BaTaTe3 in P6_3/mmc by PET-OMAD-S (machine-learned potential) => bulk modulus B0 43 GPa
PbGe7 in Pmm2 by GFN1-xTB (tight binding) => bulk modulus B0 64 GPa
MnTe in P6_3/mmc, under 6 GPa by DFT-PBEsol => volume change -13.49 %
Sr2ZrHfO6 in I4/m by DFT (LDA) (remark: doubtful) => hole effective mass (harmonic mean over directions) 2.432 m₀
LaNbO4 in P-4m2 by DFT-r2SCAN => hole effective mass (harmonic mean over directions) 7.680 m₀
monoclinic SrBiO3, (001) biaxial strain, ε = +3% by DFT-r2SCAN => longest Bi bond length in the first coordination shell 2.396 Å, εzz (z normal to the (001) plane) -2.012 %
FeNbS4 in P-6m2 by DFT (LDA) => enthalpy of formation -0.91 eV per atom
4H-Ge, (10-10) biaxial strain, ε = +2.25% by MACE-MPA-0 (machine-learned potential) (remark: without LO-TO splitting) => top zone-centre optical mode 265 1/cm [expt.: unstrained Ge (diamond type, Fd-3m): highest zone-centre phonon = 301 cm⁻¹ (Raman scattering)]
ordered SrHf0.5Ti0.5O3 in I4/m, (110) in-plane biaxial strain of +2.4%, no out-of-plane cell relaxation by DFT-PBEsol (remark: doubtful) => strain energy 18.04 meV atom⁻¹
NiSi in Pmmn, -1.5% uniaxial strain along [001] by MS2 => cell volume per atom 11.2 Å³/atom [expt.: unstrained NiSi (Pnma): volume = 12.10 Å³/atom (diffraction)]
hcp Hf in P6_3/mmc, (10-10) biaxial strain, ε = -1.5% by DFT-r2SCAN => cell volume per atom 21.8 Å³/atom [expt.: unstrained Hf (P63/mmc): volume = 22.35 Å³/atom (diffraction)]
Sn4GeSi7 in Pm, (001) biaxial strain, ε = -2% by GFN1-xTB (tight binding) => strain energy 9.325 meV atom⁻¹, mean in-plane stress (negative in compression) -3.024 GPa
CdZnS2 in P3m1, -0.75% uniaxial strain along [1-100] by DFT-PBE => theoretical bandgap energy 1.29 eV
Ba2PbSn3O9 in P4/mmm, +1% uniaxial strain along [100] by DFT-r2SCAN => length of lattice vector c 12.32 Å, calculated density 7.748 g/cm3, mean nearest-neighbour distance 2.225 Å, min. O–1NN distance 2.026 Å, longest O bond length in the first coordination shell 2.080 Å, mean ε_trans -0.241 %
Ga3Al2N5 in I-4m2, +0.5% uniaxial strain along [001] by PET-MAD-S 1.6 (machine-learned potential) => cell volume per atom 11.0 Å³/atom
Ba2CuTlO5 (Tl-1201), (001) biaxial strain, ε = +1% by DFT-PBE => cell volume per atom 16.2 Å³/atom [expt.: unstrained Ba2CuTlO5 (P4/mmm): volume = 15.71 Å³/atom (diffraction)]
cotunnite-type CaF2 by r²SCAN+D3(BJ) => theoretical direct band gap 8.670 eV [expt.: CaF2 (Fm-3m): smallest direct gap = 12.1 eV (far-UV reflectance)]
PtNi3Al4 in R3 by PW91 => density of states N(E) averaged over approximately EF ± 0.2 eV 0.270 states/eV per atom
Ga6TeS2Se3 in P321, (0001) biaxial strain, ε = -3.6% by PET-OMat-S+D3(BJ) (machine-learned potential) => strain energy 24.47 meV atom⁻¹, mean in-plane stress (negative in compression) -4.713 GPa
Ge3Sn in P3m1 by DFT-PBEsol => enthalpy of formation 0.06 eV per atom
Ga2NP in P3m1 by MACE-MPA-0 (machine-learned potential) => softest optical mode frequency at q = 0 (negative if unstable) 89.62 1/cm
Pb2NbZrO6 in P4/mmm, (001) biaxial strain, ε = +2% by DFT-PBE => density of states N(E) averaged over approximately EF ± 0.2 eV 0.375 states/eV per atom, strain energy 10.40 meV atom⁻¹, mean in-plane stress (negative in compression) 5.512 GPa
CuBiSe2 in P3m1 by DFT-PBEsol => density of states N(E) averaged over approximately EF ± 0.2 eV 0.433 states/eV per atom
ordered SnS0.5Se0.5 in P4/mmm, cell parameters taken from Cd2SSe by DFT-PBE => mean nearest-neighbour distance 2.814 Å, average of the 6 shortest interatomic distances from the Sn site 2.815 Å
BiPb2TaO6 in Fm-3m by DFT-PBE => CBM effective mass 0.34 m₀
ordered HgTe0.5S0.5 in P4/mmm, under 1 GPa by revPBE => theoretical bandgap energy 0.00 eV
Mg3P2 in Pn-3m, -1.5% biaxial strain in the (111) plane by DFT-PBEsol => theoretical bandgap energy 0.87 eV [expt.: unstrained Mg3P2 (Ia-3): band gap = 1.6 eV (approximate value)]
Fe5Ni in Cmmm, (001) biaxial strain, ε = -0.75% by PET-OMat-S (machine-learned potential) => strain energy 1.224 meV atom⁻¹, mean in-plane stress (negative in compression) -2.292 GPa
CsCl-type NiMn, (001) biaxial strain, ε = -2% by MEAM (force field) => softest optical mode frequency at q = 0 (negative if unstable) 255.2 1/cm
Ga4C in P-43m by rev-vdW-DF2 => cell volume per atom 16.4 Å³/atom
WVO4 in Cmmm by DFT-PBE (remark: not the ground state) => magnetic moment 0.33 Bohr magnetons per atom
Zn2GaAl3O8 in Cm by PBEsol+D3(BJ) => theoretical bandgap energy 2.23 eV